First-principles data

SiO₂ (I4̄2d) was studied in DFT (r2SCAN), where its volume equals 14.9 Å³ per atom. Experimentally, SiO2 (P3121) has a volume of 12.58 Å³/atom (diffraction).
Within band alignment in G0W0 (on r2SCAN's bands), the CaY₄Si₃O₁₃ (0001) surface (P3̄) is found to have an ionisation energy by G0W0 at the most stable face of 7.22 eV and an electron affinity by G0W0 at the most stable face of -0.12 eV.
PbCdAl2Hf9N6 (P3m1) was studied in DFT (PBEsol), where its energy of formation equals -1.29 eV per atom.
Si on In's site in In4AlAs5 (I-4m2) was studied in a hydrogen-like model (on r2SCAN's band mass) (remark: a hydrogen-like estimate), where its defect's donor level, below the conduction-band bottom equals 0.01 eV and its defect's deepest level, from the nearer band edge equals 0.01 eV.
TiNF (P4/mmm) was studied in r2SCAN+rVV10, where its volume equals 10.7 Å³ per atom.
Within r2SCAN+rVV10, KTe4 (P21/c) is found to have a theoretical least direct gap of 1.09 eV.
The point defect V(O) (q = 0) in PtTi₁₅O₃₂ (P4̄m2) was studied in DFT (r2SCAN), where its change of the net moment by a vacancy equals 0.00 μB.
Si (Pbam) was studied in r2SCAN+rVV10, where its volume equals 20.6 Å³ per atom. Experiment gives Si (Fd-3m) a volume of 20.02 Å³/atom (diffraction).
Within DFT (r2SCAN), Dy₂Ru₂GaSi₃ (P2₁/m) is found to have a density of 7.95 g/cm³, an energy above competing phases of 21 meV/atom and a states at Fermi level of 0.34 per eV per atom.
HoCuZn2O4 (P-3m1) was studied in DFT (r2SCAN), where its shear modulus equals 40 GPa and its Young's modulus equals 110 GPa.
Mg3Pt3Au2B (C2/m) was studied in DFT (r2SCAN), where its density equals 12.49 g/cm³, its energy above competing phases equals 107 meV/atom, its cohesive energy equals 4.45 eV/atom and its states at Fermi level equals 0.28 per eV per atom.
K₂NiS₂ (Immm) was studied in hybrid DFT (HSE06), where its theoretical least direct gap equals 3.06 eV.
AcSCl (R3̄m) was studied in hybrid DFT (HSE06), where its theoretical least direct gap equals 4.35 eV and its theoretical band gap with spin-orbit coupling equals 4.33 eV.
La₄Ti₂₆N₃₉ (P1̄) was studied in DFT (r2SCAN), where its density equals 4.57 g/cm³, its energy above competing phases equals 38 meV/atom, its cohesive energy equals 6.35 eV/atom and its states at Fermi level equals 0.15 per eV per atom.
HfTiC (F4̄3m) was studied in DFT (r2SCAN), where its bulk modulus equals 145 GPa.
AgAu₂ (Immm) was studied in DFT (r2SCAN), where its energy of formation equals -0.06 eV per atom.